DFT results

Fe3Sn (P63/mmc)
functional: LDA (VWN)
calculated bandgap energy: 0.00 eV

HfTiTa2Si8 (#6), point defect v_Ta× (site 1 of 2), 24-atom cell, chemical potentials of the pure elements
functional: r2SCAN
formation enthalpy: 1.23 eV

BaTl2 (#194), (11-20) facet, 5.2 Å thick film
functional: PBEsol
near-Fermi-level density of states (DOS, window half-width ≈ 0.2 eV): 1.220 states/eV per atom

InAlS3 (#194), point defect v_In×, 30-site supercell
functional: HSE03
calculated width of the largest electronic gap close to E_F: 2.146 eV
calculated highest occupied to lowest unoccupied eigenvalue gap: 0.000 eV

In2AlGaSb4 (I-4)
functional: PBE+D3(BJ)
Voigt–Reuss–Hill shear modulus: 25.30 GPa
polycrystalline Young's modulus (Hill): 64.37 GPa
maximum zone-centre vibrational frequency of the computational cell: 313.2 cm⁻¹
excess enthalpy over a mechanical mixture of I-42d InGaSb2 and I-42d InAlSb2: 1.048 meV per atom
Poisson's ratio (Hill): 0.272
estimated Vickers hardness (empirical correlation): 3.821 GPa

TiTaRuCo (#99)
functional: BLYP
remark: doubtful: it includes the strain energy of another functional's geometry
enthalpy of formation: -0.37 eV per atom

2H-GaP, (10-10) facet, 13.3 Å thick film
functional: HSE06@PBE
calculated minimum vertical band gap: 2.213 eV
experiment: GaP (P63mc): band gap 2.19 eV (nanostructure, film, 10 K, photoluminescence excitation)

LuThAl6 (#187)
functional: r²SCAN+SOC
remark: doubtful
excess enthalpy over a mechanical mixture of P63/mmc ThAl3 and P63/mmc LuAl3: 19.61 meV per atom